With MACE-MPA-0 (machine-learned potential), we obtain for Ag2ZnSiTe4 [I-42m] a volume of 31.1 Å³/atom. With PET-MAD-S 1.6 (machine-learned potential), we obtain for Au2HgSiSe3Te [Cm] (remark: doubtful: it relaxed to a cell whose proportions differ from the given one's by over 8%) a volume of 26.8 Å³/atom. Calculations on TiSn2S4Se2 [P-3m1] with r2SCAN+D3(BJ) yield a volume of 22.8 Å³/atom. With vdW-DF-cx, we obtain for In4AlPSb4 [R3m] a volume of 32.5 Å³/atom. With r²SCAN, we obtain for Pd2As [Cmc21] (-1.2% biaxial strain in the (001) plane) a volume of 15.5 Å³/atom. Measurements on unstrained Pd2As (Cmc21) find a volume of 14.98 Å³/atom (diffraction). Calculations on MgHg2Zn3S6 [Pmm2] (under 2 GPa) with r²SCAN yield a volume of 21.5 Å³/atom. Calculations on Ti4CoCu8Al3 [P4/mmm] with r²SCAN (remark: doubtful) yield a volume of 13.4 Å³/atom. Calculations on HfFeRhIn [P4/nmm] with MACE-MPA-0 (machine-learned potential) yield a volume of 16.1 Å³/atom. Calculations on C4H5F3O3 [P-1] (under 6 GPa) with rVV10 yield a volume of 7.8 Å³/atom. Experimentally, C4H5F3O3 (P-1) at ambient pressure has a volume of 9.98 Å³/atom (100 K, diffraction). Calculations on urea phase IV (CH4N2O) (under 2 GPa) with r2SCAN+D3(BJ) yield a volume of 7.2 Å³/atom. Calculations on Al8N2P4SbAs [Fmm2] (+3% uniaxial strain along [001]) with r²SCAN yield a volume of 18.7 Å³/atom. With PBEsol, we obtain for Zr3AlC [Pm-3m] (-0.5% biaxial strain parallel to (001)) a volume of 17.8 Å³/atom. With PET-OMAD-S (machine-learned potential), we obtain for NbMo6 [Fmmm] a volume of 15.6 Å³/atom. Calculations on Mg2HfBiO6 [R3] (-2.4% biaxial strain parallel to (0001)) with PBEsol yield a volume of 11.6 Å³/atom. Calculations on Hf4Mo [R-3m] with PET-OMAD-S (machine-learned potential) yield a volume of 20.0 Å³/atom. With MS0, we obtain for YAg2Sb [P63/mmc] a volume of 22.0 Å³/atom. With r2SCAN+D3(BJ), we obtain for C3H5N3O8 [Cmc21] (-1% biaxial strain parallel to (001)) a volume of 9.8 Å³/atom. In experiments on unstrained C3H5N3O8 (Cmc21), the volume is 10.48 Å³/atom (293 K, diffraction). With TM, we obtain for cubic Laves phase NbCo2 a volume of 12.3 Å³/atom. Measurements on it find a volume of 12.95 Å³/atom (diffraction). With MACE-MPA-0 (machine-learned potential), we obtain for Li2RhGa [F-43m] (+2.4% biaxial strain parallel to (001)) a volume of 13.8 Å³/atom. In experiments on unstrained Li2RhGa (F-43m), the volume is 13.72 Å³/atom (diffraction). Calculations on In5Te6 [C2/m] (-4.5% biaxial strain in the (010) plane) with r²SCAN yield a volume of 29.6 Å³/atom. Calculations on ordered Cd0.75Hg0.25S [Amm2] (+0.75% biaxial strain parallel to (010)) with LDA yield a volume of 25.0 Å³/atom. Calculations on HgPbZn2Te4 [C2/m] with SG4 yield a volume of 25.9 Å³/atom. With HISS, we obtain for Ru7Rh2Ni [P3m1] (-3% biaxial strain parallel to (0001)) a volume of 12.3 Å³/atom. With r²SCAN, we obtain for tetragonal LaVO4 [I41/amd] a volume of 15.2 Å³/atom. Experiment gives LaVO4 (P21/c) a volume of 13.91 Å³/atom (diffraction). With vdW-DF2, we obtain for Ba2Al2O5 [P4/mmm] (under 20 GPa) a volume of 12.6 Å³/atom. With r²SCAN, we obtain for Si7C [Pm] (+2% biaxial strain parallel to (100)) a volume of 17.9 Å³/atom. Calculations on antifluorite Mg2Ge [Fm-3m] (-1% uniaxial strain along [001]) with r²SCAN yield a volume of 21.2 Å³/atom. With PET-OMat-S (machine-learned potential), we obtain for Mg2RhAl3 [R-3m] (at 10 GPa) a volume of 15.5 Å³/atom. Calculations on Ba2IrRhTa2F2 [P-4m2] with PET-MAD-S 1.6 (machine-learned potential) yield a volume of 25.1 Å³/atom. Calculations on ZrSiC2 [R3m] with PBEsol yield a volume of 13.2 Å³/atom. With PBEsol, we obtain for Zn3CdBi [P21/m] a volume of 19.2 Å³/atom. With HSE06+D3, we obtain for CH5NSe2 [Pc] (under 4 GPa) a volume of 11.9 Å³/atom.